Simulation summary

crystal & symmetry & system & functional & remark & result & measured \\
\hline
cubic GaAs & - & [110] axis strained uniaxially by -1.2% & PBEsol on HSE06 bands + SOC & - & orientation-averaged electron mobility at 300 K 8992 cm2/V·s; longitudinal electron mobility (parallel to stress, 300 K) 9006 cm2/V·s; μ$_n$ (⊥ stress, avg., 300 K) 8985 cm2/V·s; direction-averaged hole drift mobility at 300 K 641.6 cm2/V·s; longitudinal hole mobility μ$_h$ (along the stress, T = 300 K) 1215 cm2/V·s; average μ$_h$ normal to the stress axis at 300 K 354.8 cm2/V·s & unstrained GaAs (F-43m): hole mobility 400 cm²/(V s) (bulk); unstrained GaAs (cubic, F-43m): electron mobility 8500 cm²/(V s) (300 K) \\
Rb$_3$VO$_8$ (rubidium vanadium oxide) & I$\bar{4}$2m & - & LDA & - & volume per atom 14.5 A^3/atom & - \\
Ca-Cu compound CaCu$_5$ & P6/mmm & - & PBEsol & - & mean density of states in a window of roughly ±0.2 eV centred on E$_F$ 0.434 states/eV per atom; Drude ħω_p (rms average over x, y and z) 6.524 eV; Drude ħω_p (ab-plane component) 5.682 eV; intraband plasma frequency ω$_p$ (E ∥ c) 7.944 eV; product of resistivity and electron mean free path, averaged over directions 9.278 10⁻¹⁶ Ω m²; ρλ perpendicular to the c-axis 11.45 10⁻¹⁶ Ω m² & - \\
rock-salt RbI & Fm-3m & - & PBEsol & - & modulus of rigidity (Hill average) 5.27 GPa; Hill Young's modulus E$_H$ 13.65 GPa; elastic stiffness constant C$_{11}$ 27.28 GPa; elastic stiffness constant C$_{12}$ 2.92 GPa; elastic stiffness constant C$_{44}$ 2.77 GPa & shear modulus 5.03 GPa, Young's modulus 13 GPa (polycrystal, 298 K), C11 25.56 GPa (cubic, single crystal, 300 K), C12 3.6 GPa (NaCl structure, single crystal, 4.2 K, adiabatic), C44 2.778 GPa \\
rocksalt CaTe & Fm$\bar{3}$m & biaxial ε$_∥$ = -2%, (111) plane & PBEsol & - & K$_0$ 45 GPa & unstrained CaTe (rocksalt, Fm-3m): bulk modulus 41.8 GPa \\
ZrP & Fm-3m & - & r2SCAN & without LO-TO splitting & ω$_{max}$(Γ) 313 cm-1 & - \\
Ti-Al compound TiAl & P$\bar{3}$m1 & - & SevenNet-l3i5 (machine-learned potential) & - & volume per atom 16.7 A^3/atom & - \\
anduoite (RuAs$_2$) & - & - & PBE0@PBE & - & theoretical band gap 1.54 eV & band gap 0.69 eV (powder, temperature-dependent resistivity) \\
B2 Ga1 N2 P1 & P3m1 & - & LDA & - & hole effective mass (harmonic mean over directions) 0.380 mₑ & - \\
LiZnGe (lithium zinc germanide) & P6$_3$mc & - & PBEsol & - & lowest zone-center optical phonon frequency (negative if imaginary) 52.46 cm-1; phonon-limited in-plane resistivity ρ$_{ab}$ at 300 K 31.20 micro-ohm cm; ρ$_c$ (phonon-limited, 300 K) 15.73 micro-ohm cm; electron-phonon coupling parameter 0.838; electron mean free path at 300 K 5.440 nm & - \\
B1 Ga1 P2 & P$\bar{4}$m2 & - & optB88-vdW & - & volume per atom 15.9 A^3/atom & - \\
rhombohedral BaTiO$_3$ & - & [0001] axis strained uniaxially by +3% & PET-MAD-S 1.6 (machine-learned potential) & - & direction-averaged lattice contribution to the thermal conductivity at 300 K 8.905 W/mK; κ$_L$ perpendicular to c at 300 K 9.539 W/mK; κ$_{ph}$ ∥ c at 300 K 7.638 W/mK; average κ$_L$ at 300 K (isotopically pure) 8.950 W/mK & unstrained BaTiO3 (P4mm): thermal conductivity 4.8 W/(m K) (250 K), thermal conductivity 3.9 W/(m K) (single crystal, in the basal plane, 295 K, frequency-domain thermoreflectance), thermal conductivity 4 W/(m K) (along c, 300 K, steady state) \\
Sc$_2$AlN$_3$ (scandium aluminum nitride) & I4/mmm & [001] axis strained uniaxially by +4.5% & PBEsol & - & cell length a 3.064 Å; lattice parameter c 13.54 Å; mass per unit volume 4.151 g/cm³; average distance from each atom to its closest neighbor 2.165 Å; shortest Sc–X distance (X in the first shell) 2.167 Å; longest Sc–X distance (X = first-shell neighbor) 2.421 Å & - \\
zincblende ZnSe & - & [001] axis strained uniaxially by -1.6% & PBEsol & - & modulus of rigidity (Hill average) 28.66 GPa; Hill Young's modulus E$_H$ 75.25 GPa; ΔE vs. the undeformed cell 0.990 meV per atom; VRH Poisson's ratio 0.313; polycrystalline longitudinal elastic wave velocity v$_l$ 4.415 km s⁻¹ & unstrained ZnSe (F-43m): shear modulus 29.1 GPa, Young's modulus 69 GPa, longitudinal speed of sound 4.27 km/s (298 K); unstrained ZnSe (sphalerite, F-43m): Poisson's ratio 0.28 (CVD material) \\
rocksalt SnAs & Fm$\bar{3}$m & - & PBEsol & - & electron mean free path at 300 K 12.55 nm & - \\
Ta3TiC4 & I4/mmm & - & PBEsol & - & volume per atom 10.7 A^3/atom & - \\